Computed values

Mg3Cd4HgSe8 (Pm), +1% biaxial strain in the (010) plane / SevenNet-0 (machine-learned potential) / average volume per atom 29 Å^3/atom
Al1 Ga3 N6 Sc2 (Cm, monoclinic), external pressure of 1.5 GPa / PBE / average volume per atom 11 Å^3/atom
Ti2HfVSi8 (C222) / PET-MAD-S 1.6 (machine-learned potential) / average volume per atom 14 Å^3/atom
Al1 B2 N4 Sc1 (Pm, monoclinic), -3% axial strain in the [001] direction / PBEsol / average volume per atom 8 Å^3/atom
Li2NbBiO6 (R-3), +1.6% biaxial strain in the (0001) plane / PET-OMat-S+D3(BJ) (machine-learned potential) / average volume per atom 12 Å^3/atom
Y2PtZn (P4/mmm), +1% biaxial strain in the (001) plane / r2SCAN / average volume per atom 22 Å^3/atom
Cl4 Pt1 Rb2 (P4/mmm, tetragonal) / revPBE / average volume per atom 37 Å^3/atom
Au3 Rb1 Se2 (P-3m1, trigonal) / r2SCAN / average volume per atom 30 Å^3/atom; vs expt.: volume 28.17 Å³/atom (diffraction)
Sc2Ga2AlN5 (I-4m2) / PBEsol / average volume per atom 12 Å^3/atom
O8 Sn1 Zr3 (Pm-3m, cubic) / rigid-ion Morse (force field) / average volume per atom 11 Å^3/atom
Al2 Pt1 Ti1 (Fm-3m, cubic), external pressure of 4.5 GPa / PBEsol / average volume per atom 14 Å^3/atom
Al1 In1 O3 (Pm-3m, cubic), external pressure of 3 GPa / MACE-MPA-0 (machine-learned potential) / average volume per atom 10 Å^3/atom
Ba2 O6 Sn1 Zr1 (P4/mmm, tetragonal), +3% axial strain in the [001] direction / r2SCAN / average volume per atom 15 Å^3/atom
Ge2 Ta1 Zr1 (Pmm2, orthorhombic) / PBEsol / average volume per atom 18 Å^3/atom
Al1 Cu2 In1 Se4 (I-4, tetragonal), +1.5% axial strain in the [100] direction / PET-OMat-S (machine-learned potential) / average volume per atom 24 Å^3/atom
Ir2 Si1 (P63/mmc, hexagonal) / LDA / average volume per atom 13 Å^3/atom
villiaumite (NaF) / PBEsol / average volume per atom 13 Å^3/atom; vs expt.: volume 12.44 Å³/atom (303 K, diffraction)
Al1 Cu2 Ga1 O4 (P-3m1, trigonal), +0.5% axial strain in the [11-20] direction / PBEsol / average volume per atom 10 Å^3/atom
Li1 Nb1 O2 (P63/mmc, hexagonal), -1% isotropic strain within the (11-20) plane / PBEsol / average volume per atom 9 Å^3/atom; vs expt.: unstrained Li1 Nb1 O2 (P63/mmc): volume 9.66 Å³/atom (diffraction)
ordered Sn0.125Si0.875C (Pm, monoclinic) / PBEsol / average volume per atom 11 Å^3/atom
Ag1 Cu2 Sn1 (P3m1, trigonal) / PBE / average volume per atom 16 Å^3/atom
B1 Mg2 O6 V1 (R3, rhombohedral) / PET-OMat-S (machine-learned potential) / average volume per atom 10 Å^3/atom
Mg2SnSiO6 (R3), +1.2% uniaxial strain along [0001] / MACE-MPA-0+D3(BJ) (machine-learned potential) / average volume per atom 10 Å^3/atom
ordered Ga0.6Al0.4Sb (R3m, rhombohedral) / r2SCAN / average volume per atom 29 Å^3/atom
Ge2 Sc2 Se2 Te3 (Cm, monoclinic) / PBEsol / average volume per atom 26 Å^3/atom
ordered LaMg1.5Cd2.5 (Amm2, orthorhombic) / PBEsol / average volume per atom 25 Å^3/atom
Cl4 Fe3 Ga3 N4 (Imm2, orthorhombic) / MACE-MPA-0 (machine-learned potential) / average volume per atom 15 Å^3/atom
B2 Co2 La1 (I4/mmm, tetragonal), -0.8% isotropic strain within the (001) plane / r2SCAN / average volume per atom 13 Å^3/atom
GeSiO4 (C2221) / PBE / average volume per atom 15 Å^3/atom
As1 Cl1 N2 Zr1 (I-4m2, tetragonal) / PBEsol / average volume per atom 16 Å^3/atom
Co1 Ni3 Si4 (R3, rhombohedral), -2% isotropic strain within the (0001) plane / MACE-MPA-0 (machine-learned potential) / average volume per atom 11 Å^3/atom
As3 Cd2 I1 (C2/c, monoclinic), +4.5% isotropic strain within the (001) plane / PET-OMat-S (machine-learned potential) / average volume per atom 30 Å^3/atom; vs expt.: unstrained As3 Cd2 I1 (C2/c): volume 26.35 Å³/atom (diffraction)